DFT results

ordered Cs0.5Rb0.5Ag3Te2 (No. 12), +1.6% uniaxial strain along [001], other dimensions held / GGA-PBEsol / calculated smallest direct gap 1.889 eV
NaGaCl3Br (No. 1) / HSE / calculated smallest direct gap 5.607 eV
Cu2SiSe3 (No. 14), +1.5% biaxial strain in the (001) plane, other dimensions held / GGA-PBEsol / calculated smallest direct gap 0.771 eV
LuF3 (No. 176) / HSE / calculated smallest direct gap 10.64 eV
Na2TlPO4 (No. 121) / LAK / calculated smallest direct gap 4.042 eV
NaAg2ScCl6 (No. 146) / DD-PBE0 / calculated smallest direct gap 5.081 eV
KIrSe2 (P-3m1), on the lattice of KIrS2 / r²SCAN / calculated smallest direct gap 1.510 eV
ZnAl2O4 spinel (No. 227), -1% uniaxial strain along [110] / vdW-DF3-opt1 / calculated smallest direct gap 4.018 eV
PbS3 (No. 11) / TASK / calculated smallest direct gap 0.641 eV
Rb2AuBr7 (I4/mmm) / evGW0@PBEsol / calculated smallest direct gap 3.112 eV
Ba2GeO2S2 (No. 11) / vdW-DF-C09 / calculated smallest direct gap 2.858 eV
In4SiC4 (No. 186) / HSE / calculated smallest direct gap 0.501 eV
C3H5As3O8 (No. 36) / mTASK / calculated smallest direct gap 3.059 eV
Pt4TiSSe9 (No. 156), on the lattice of Hf4TiSSe9 / HSE / calculated smallest direct gap 0.621 eV
velikite (Cu2HgSnS4), -3% biaxial strain in the (001) plane / N12-SX / calculated smallest direct gap 0.847 eV [observed: unstrained Cu2HgSnS4 (I-42m): optical gap = 0.9 eV (at an unstated temperature)]
ordered GaP0.875Sb0.125 (No. 121), -0.8% biaxial strain in the (001) plane / HSE / calculated smallest direct gap 1.939 eV